Simulation summary

With GGA-PBEsol, we obtain for ZrSi3O8 (space group C2, #5) (under +3% shear between [010] and [100]) a calculated minimum vertical band gap of 5.241 eV. Calculations on SnSiO4 (space group Cmmm, #65) ((001) plane strained biaxially by +1%, remaining dimensions unchanged) with DFT-LDA yield a calculated minimum vertical band gap of 2.166 eV. Calculations on the strontium calcium tin oxide SrCaSn2O6 (space group Fm-3m, #225) (pressure: 5 GPa) with revTPSS yield a calculated minimum vertical band gap of 2.009 eV. Measurements on unstrained Se (P3221) find a smallest direct gap of 1.95 eV (at an unstated temperature). With HSE06@PBE, we obtain for trigonal Se (space group P3221) (-1.5% uniaxial strain along [11-20]) a calculated minimum vertical band gap of 1.656 eV. With r2SCAN+rVV10, we obtain for Pb3STe2 (space group I4/mmm, #139) a calculated minimum vertical band gap of 0.544 eV. Calculations on GeSi2N4 (space group Pm, #6) ((100) biaxial strain, ε = +2.4%) with GGA-PBE yield a calculated minimum vertical band gap of 3.327 eV. When GaAs (F-43m) is measured, the band gap is 1.43 eV (zincblende). Calculations on zinc-blende GaAs (space group F-43m) with HSE yield a calculated minimum vertical band gap of 1.024 eV. With HSE06@PBE, we obtain for Sn3HfO8 (space group P2/m) a calculated minimum vertical band gap of 3.034 eV.